Formula  Space group  Case  Functional  Remark  Result  observed
Ba1 Bi1 K1 O6 W1  #11  -  DFT-r2SCAN  -  E_f -2.32 eV per atom  -
Al5 Ga3 O12  #146  -  DFT-HSE06  -  mean atomic volume 8.9 Å³ per atom  -
Au4 Pd4 Sm1  #139  -  DFT-r2SCAN  -  E_f -0.44 eV per atom  -
Al9 Co2  #14  -  DFT-r2SCAN  -  density ρ 3.71 g/cm3; energy relative to the most stable decomposition products -17 meV per atom; cohesive energy (E_coh) 4.08 eV per atom; total DOS at the Fermi energy 0.23 per eV per atom  density = 3.67 g/cm³ (monoclinic), cohesive energy = 3.88 eV per atom (derived from measured elemental cohesive energies and formation heat)
Al1 As2 Cl1 K2 Zn1  #119  -  r²SCANh  -  calculated band gap 1.77 eV  -
nickel orthosilicate  #227  temperature: 300  Boltzmann equation in r²SCAN+U+rVV10  -  mean fractional linewidth ⟨Γ/ω⟩ at T = 300 K from the r2SCAN+U phonon Boltzmann equation 0.95 %; coherence fraction κC/κL at 300 K (r2SCAN+U, BTE) 1.48 %  -
Pt1 S1 Se1  #216  -  r²SCAN+rVV10  -  E_f -0.43 eV per atom  -
As1 S1 Sc2  #166  -  DFT-PBEsol  -  ρ(300 K) 18.1 uOhm cm  -
Cu3GeTa2NbO11  C2/c  -  r²SCAN+U  -  density ρ 7.40 g/cm3; energy relative to the most stable decomposition products 22 meV per atom  -
Al1 Bi1 Se2  #166  (01-12)-oriented surface  DFT-r2SCAN  -  E_vac − EF 4.70 eV  -
As2 Mg1 Zn2  #137  -  DFT-r2SCAN  -  lattice contribution to the c-axis thermal conductivity at 300 K from Boltzmann transport theory at the r2SCAN level 1.69 W/m·K  -
Hf5 Mg3 N8  #166  (01-12)-oriented surface  DFT-r2SCAN  -  surface energy σ 1.47 J/m^2  -
HoGeF7  P21/c  -  r²SCAN0  4f moments left out  magnetic moment per atom 0.00 μ_B/atom  -
Sb8Se3S9  P-1  -  r²SCAN+rVV10  -  calculated band gap 1.31 eV  -
Cu2 Ga2 S3 Se1  #5  -  r²SCAN+rVV10  -  mean atomic volume 19.1 Å³ per atom  -
Bi2 Ca2 O7  #74  -  DFT-HSE06  -  calculated smallest direct band-gap energy Eg,dir 1.90 eV  -
Hg1 Mo3 Se6  #12  -  MPB, on r²SCAN+rVV10 with the gap of HSE06  -  smallest distance between the centers of two waveguides for 1550 nm light 853 nm  -
N11 Si6 Y3  #100  -  DFT-r2SCAN  -  shear modulus G 102 GPa; tensile modulus 251 GPa  -
As1 Ge1 O6 Y1  #149  -  DFT-r2SCAN  -  mean atomic volume 11.3 Å³ per atom  -
La1 Rb1 S3 Tl2  #11  -  r²SCAN+rVV10  -  density ρ 5.34 g/cm3; cohesive energy (E_coh) 4.11 eV per atom  -
Ca4 Ir1 La1  #87  -  DFT-PBEsol  -  mean atomic volume 35.9 Å³ per atom  -
Au2 Hg2 Ra5 Th1  #123  -  DFT-PBEsol  -  magnetic moment per atom 0.00 μ_B/atom  -
Al1 Ga1 Zn4  #187  -  DFT-r2SCAN  -  E_f 0.09 eV per atom  -
Ca9In3O2  P-3m1  (11-20) surface  DFT-r2SCAN  -  surface energy σ 0.72 J/m^2  -
As1 Hf1 Te1 Zr1  #160  spin-orbit: if heavy  the Boltzmann equation for a metal (r²SCAN, scaled by Ziman's formula, with PBEsol's spin-orbit correction)  -  electrical resistivity due to phonon scattering at 77 K in the Ziman approximation, using r2SCAN with any correction for spin-orbit interaction 9.56 uOhm cm  -
TcRu2RhB4  P-6m2  -  DFT-PBEsol  -  calculated band gap 0.00 eV  -
chromium(II,III) oxide  #141  -  r²SCAN+U  -  shear modulus G 73 GPa; tensile modulus 191 GPa  -
magnesium orthosilicate  #148  -  DFT-r2SCAN  -  E_f -3.05 eV per atom  Mg2SiO4 (Pnma): formation enthalpy = -2174 kJ/mol (298 K)
L10 PtHg  -  -  DFT-r2SCAN  -  mean atomic volume 17.6 Å³ per atom  volume = 16.88 Å³/atom (diffraction)
As1 Nb6 Sn1  #210  -  r²SCAN+rVV10  -  E_f -0.35 eV per atom  -
K4 Pr2 S4 Se3  #3  -  r²SCAN+rVV10  -  density ρ 3.57 g/cm3; energy relative to the most stable decomposition products 23 meV per atom  -
Be1 Os1  #187  (21-31)-oriented surface  DFT-r2SCAN  -  surface energy σ 2.57 J/m^2  -